{"formula": "Zr2Nb2C3 (11-20) surface", "sg": "R-3m", "case": "8.0 Å film", "xc": "v2-sregTM", "work function Φ [eV]": 3.3}
{"formula": "NbRhCu4", "sg": "F-43m", "case": "Fe dopant on a Rh site, 1 in 4", "xc": "OFR2", "substitution energy [eV]": 1.5}
{"formula": "VW2TaS8", "sg": "P3m1", "xc": "HSE06+D3(BJ)", "density of states N(E) averaged over approximately EF ± 0.4 eV [states/eV per atom]": 0.099, "spin polarization around the Fermi energy [%]": -13.52, "maximum site-projected spin moment [μ_B]": 1.177}
{"formula": "GdPdSb", "case": "(10-10) film, about 8 Å thick, with Au for the outermost Pd", "xc": "HSE06 hybrid DFT", "density of states N(E) averaged over approximately EF ± 0.2 eV [states/eV per atom]": 0.173, "spin polarization around the Fermi energy [%]": -3.29, "maximum site-projected spin moment [μ_B]": 7.180}
{"formula": "Fe2B", "sg": "I4/mcm", "xc": "r2SCAN meta-GGA", "density of states N(E) averaged over approximately EF ± 0.4 eV [states/eV per atom]": 0.488, "spin polarization around the Fermi energy [%]": -34.09, "maximum site-projected spin moment [μ_B]": 2.318, "expt.": "ordered moment 1.9 μB (tetragonal CuAl2-type, for Fe)"}
{"formula": "MgTe", "sg": "Pmmn", "case": "(010) surface, 7.0 Å film", "xc": "DFT (PBEsol)", "electron affinity [eV]": 3.4}
{"formula": "Zr2AlC", "sg": "R-3m", "xc": "DFT (PBEsol)", "average volume per atom [Å³ per atom]": 17}
{"formula": "ZrS3", "sg": "P21/m", "case": "Ag dopant on a Zr site, 25% Ag", "xc": "rev-vdW-DF2", "remark": "doubtful", "net spin magnetic moment per cell [μ_B]": 0.447, "maximum site-projected spin moment [μ_B]": 0.075}
{"formula": "Ba2InO3Cl (100) surface", "sg": "P4/nmm", "case": "10.5 Å film", "xc": "vdW-DF", "theoretical band gap [eV]": 1.6}
{"formula": "MnPdTe4 (010) surface", "sg": "C2/m", "case": "6.0 Å film", "xc": "HSE06 hybrid DFT", "work function Φ [eV]": 4.9}
{"formula": "In2AlNAs2", "sg": "I-4m2", "xc": "MACE-MPA-0 (machine-learned potential)", "polycrystalline shear modulus in the Voigt-Reuss-Hill approximation [GPa]": 29.59, "E_VRH [GPa]": 78.80, "C11 [GPa]": 125.8, "C12 [GPa]": 41.69, "C13 [GPa]": 65.09, "C33 [GPa]": 106.4}
{"formula": "Y3InN2", "sg": "P63/mmc", "case": "neutral Y on the In site, 36-atom cell, from the pure elements", "xc": "HSE06 hybrid DFT", "remark": "doubtful: it includes the strain energy of another functional's geometry", "E_f [eV]": 2.1}